SCAN predicts that InAlPAs [P-4m2] (on the lattice of InAlPSb) has a calculated band gap of 0.67 eV. r2SCAN predicts that Cu2HfSTe2 [C2/m] has a directionally averaged hole effective mass (harmonic mean) of 0.326 m_e. HSE06 gives CoZn [Pm-3m] (remark: doubtful) an atomic volume of 13.8 Å^3/atom. PET-OMAD-S (machine-learned potential) predicts that PtSiTi [P-62m] has a heat of formation of -1.02 eV atom⁻¹. PBEsol predicts that tetragonal HfO2 (+1% axial strain in the [110] direction) (remark: without LO-TO splitting) has an ω_max(Γ) of 656 cm⁻¹. When unstrained HfO2 (P21/c) is measured, the highest zone-centre phonon is 773 cm⁻¹ (Raman scattering). r2SCAN gives ZnMoF6 [R-3] a total magnetic moment per atom of 0.25 μB/atom. PBEsol gives Fr4BiAsP4 [Fmm2] (remark: doubtful) an electron band mass of 0.84 m_e. r2SCAN gives F8InPt2 [C2/m] (+3% equibiaxial strain in (010)) a lattice parameter a of 8.696 angstrom, a unit-cell edge length b of 6.896 angstrom, a c lattice constant of 5.961 angstrom, a crystal density of 6.198 g cm⁻³, a mean nearest-neighbour distance of 1.983 angstrom and a minimum first-shell distance around Pt of 1.929 angstrom. mBJ predicts that ordered Cd0.6Mg0.4S0.8Se0.2 [R3m] has a directionally averaged hole effective mass (harmonic mean) of 0.614 m_e. SevenNet-l3i5 (machine-learned potential) predicts that SrIrGa3 [I4mm] has a bulk modulus B_0 of 58 GPa. r2SCAN+D3(BJ) gives BaBrI [Pnma] (remark: doubtful: it includes the strain energy of another functional's geometry) a heat of formation of -2.60 eV atom⁻¹. HSE03 predicts that ordered Mg0.5Zn0.5Se [P-4m2] (6 GPa) has a calculated band gap of 3.05 eV. PBEsol gives Au2CdSnSe4 [I-42m] a calculated band gap of 0.00 eV. r2SCAN predicts that Cl6Cu3KRb2 [C2/m] has a crystal density of 2.200 g cm⁻³, a mean nearest-neighbour distance of 2.378 angstrom, a lattice parameter a of 8.642 angstrom, a unit-cell edge length b of 14.98 angstrom, a c lattice constant of 7.714 angstrom and a β (conventional cell) of 112.0 °. PBEsol predicts that Hg2SeS [C2/m] has a frequency of the lowest Γ-point optical mode (negative values denote imaginary frequencies) of 14.10 cm⁻¹. LAK gives β-CoGa (+2% axial strain in the [001] direction) (remark: doubtful: the average over energy may be far from the value at the Fermi level itself, and can even change the other way) an electronic density of states near the Fermi level (within about 0.2 eV) of 0.576 states/eV per atom and a mean magnitude of the group velocity on the Fermi surface of 2.504 10⁵ m/s. PBEsol gives H5KNa2Zn [Immm] (-1.5% equibiaxial strain in (001)) a low-frequency dielectric constant of 14.0. PBEsol predicts that Ag2BeS4Sn [I-4] has an elastic stiffness constant C13 of 60.61 GPa, an elastic stiffness constant C33 of 83.85 GPa, an elastic stiffness constant C44 of 25.85 GPa, a Poisson's ratio (Voigt–Reuss–Hill average) of 0.362, a polycrystalline longitudinal elastic wave velocity v_l of 4.570 km/s and a transverse elastic wave velocity in the polycrystal of 2.126 km/s. PET-OMat-S (machine-learned potential) predicts that Fe4ScTi [F-43m] has a polycrystalline longitudinal elastic wave velocity v_l of 5.918 km/s, a transverse elastic wave velocity in the polycrystal of 3.308 km/s and an elastic Debye temperature θ_D of 459.4 K. rev-vdW-DF2 gives ordered Ta2Al0.5Ga0.5 [I422] a calculated band gap of 0.00 eV. Stillinger-Weber (force field) predicts that CdHgSTe [Pm] has a bulk modulus B_0 of 50 GPa. PBEsol predicts that Al5Rh3 [Cmm2] (remark: without LO-TO splitting) has an ω_max(Γ) of 413 cm⁻¹. r2SCAN predicts that GaIn2La3 [P-3m1] (-0.75% axial strain in the [11-20] direction) has a lattice parameter a of 5.512 angstrom, a c lattice constant of 6.773 angstrom, a crystal density of 6.713 g cm⁻³, a mean nearest-neighbour distance of 3.331 angstrom, a minimum first-shell distance around Ga of 3.324 angstrom and a longest Ga–neighbour distance in the first coordination sphere of 3.387 angstrom. MACE-MPA-0 (machine-learned potential) predicts that pyrochlore Lu2O7Ti2 (6 GPa) has an atomic volume of 11.2 Å^3/atom.